DFT results

| crystal | space group | case | observed | method | remark | result |
|---|---|---|---|---|---|---|
| ordered ZrSnS3.5Se0.5 | P3m1 | substitutional In impurity at the Sn site (site 2 of 2), sublattice concentration 1/6 | - | r²SCAN+D3(BJ) | doubtful: the moment doesn't fit the electron count, so bands are partly filled on this k-mesh | net spin magnetisation per cell 0.865 μ_B; largest single-site spin moment (m_max) 0.096 μ_B |
| ordered Sn0.5Ge0.5O2(010) | P2_12_12 | 10.2 Å thick film | - | PBE+D3(BJ) | - | calculated lowest direct bandgap 1.276 eV |
| Al9 Nb2 Ta1 | Immm | - | - | DFT (LDA) | - | density of states within about 0.4 eV of the Fermi energy 0.178 states/eV per atom |
| As2 In3 Sb1 | P3m1 | neutral As self-interstitial, vs. pure elements, 24 atoms/cell | - | PET-OMat-S (machine-learned potential) | - | E_f 1.87 eV |
| Cr1 Na1 Se2 | R-3m | - | saturation moment per atom = 0.75 μB (single crystal, in a saturating field, 2 K, SQUID magnetometry) | PBEsol+U | - | magnetic moment 0.75 μB/atom |
| ordered H2Cd0.5Zn0.5O2 | P2/m | isolated sheet, N = 2 layers | - | r²SCAN+D3(BJ) | - | separation of the outermost nuclei along the surface normal 8.714 angstrom; mean spacing of neighbouring layers 4.577 angstrom |
| orthorhombic perovskite NaMgF3(001) | - | 5.4 Å thick film | - | DFT-r2SCAN | - | EA 1.63 eV |
| antiperovskite Sr3PbO | - | neutral missing O atom, vs. pure elements, 40 atoms/cell | - | DFT-PBEsol | doubtful | E_f 6.59 eV |